Computed values

Within DFT-PBE, CdHgSeTe (R3m) is found to have a cell volume per atom of 34 Å³ per atom.
antifluorite disodium selenide was studied in MACE-MPA-0 (machine-learned potential), where its cell volume per atom equals 27 Å³ per atom. In experiments on it, the volume is 26.31 Å³/atom (diffraction).
Within SevenNet-l3i5 (machine-learned potential), Na4SiGeSO5 (Cm) is found to have a cell volume per atom of 16 Å³ per atom.
Cs₂PdPt₂Se₄ (Fmmm) was studied in rev-vdW-DF2, where its cell volume per atom equals 29 Å³ per atom.
Within MACE-MPA-0 (machine-learned potential), Si₇C (P4̄3m) is found to have a cell volume per atom of 17 Å³ per atom.
Within PET-OMat-S+D3(BJ) (machine-learned potential), diindium trisulfide (R3̄m) is found to have a cell volume per atom of 22 Å³ per atom. In the lab, In2S3 (R-3c) shows a volume of 21.83 Å³/atom (diffraction).
Hf2TiGeO8 (Pmmm) was studied in MACE-MPA-0 (machine-learned potential), where its cell volume per atom equals 11 Å³ per atom.
Within DFT-PBE, TiRu2GeO8 (Immm) is found to have a cell volume per atom of 11 Å³ per atom.